## SZr2 (P6_3/mmc, No. 194)
PBEsol results
DOS within ~0.2 eV of EF: 0.435 states/eV per atom

## L12 Pt3V, ε_[111] = +2%, uniaxial
r2SCAN+SOC results
DOS within ~0.2 eV of EF: 0.933 states/eV per atom
maximum local spin moment: 1.687 Bohr magnetons
maximum absolute local orbital moment: 0.047 Bohr magnetons
observed: unstrained Pt3V (phase not stated): ordered moment 1 μB (for V, 1.7 K, atomically ordered)

## AsCaMn (P4/nmm, No. 129)
rVV10 results
DOS within ~0.2 eV of EF: 0.398 states/eV per atom
spin polarization ratio near the Fermi energy: 25.19 %
arithmetic mean of the Voigt and Reuss shear moduli: 44.25 GPa
Young's modulus (Voigt–Reuss–Hill average): 107.8 GPa
single-crystal elastic constant C11: 134.2 GPa
single-crystal elastic constant C12: 63.02 GPa

## tetragonal monostrontium ruthenate (I4/mcm, No. 140)
PBEsol results
DOS within ~0.2 eV of EF: 0.519 states/eV per atom
spin polarization ratio near the Fermi energy: -17.13 %
maximum local spin moment: 0.965 Bohr magnetons
observed: SrRuO3 (Pnma): ordered moment 1.4 μB (for Ru, at a low temperature, by neutron diffraction, on a powder)

## BaIr2Pd (R3m)
MVS results
DOS within ~0.2 eV of EF: 0.828 states/eV per atom
⟨vF⟩: 2.692 10⁵ m/s

## SnSiGe2 (Fmm2), +3% biaxial strain in the (010) plane
HSE06 results
DOS within ~0.2 eV of EF: 0.023 states/eV per atom

## D022 Pd3Ta, ε_[100] = +2.4%, uniaxial
WC results
DOS within ~0.2 eV of EF: 0.374 states/eV per atom
⟨vF⟩: 5.150 10⁵ m/s

## CaInAlGe2 (P3m1)
WC results
DOS within ~0.2 eV of EF: 0.131 states/eV per atom